NaRhF6 (R-3): theory against experiment

Lattice constant c: calculated: r2SCAN 14.66 Å | lab: 14.62 Å (powder XRD)
Lattice constant a: calculated: r2SCAN 5.143 Å | lab: 5.24 Å (powder XRD)